{"compound": "trigonal Si2GeC", "space_group": "P3m1, #156", "method": "PET-MAD-S 1.6 (machine-learned potential)", "volume [Å³/atom]": 15.1}
{"compound": "monoclinic MgCd2Zn3O6 (magnesium cadmium zinc oxide)", "space_group": "C2, #5", "method": "PBE+D3(BJ)", "volume [Å³/atom]": 13.5}
{"compound": "orthorhombic As", "space_group": "Cmce, #64", "method": "rev-vdW-DF2", "volume [Å³/atom]": 23.0, "experiment": "volume = 22.13 Å³/atom (diffraction)"}
{"compound": "orthorhombic TiF2Cl2", "space_group": "Cmmm, #65", "method": "PET-MAD-S 1.6+D3(BJ) (machine-learned potential)", "volume [Å³/atom]": 22.6}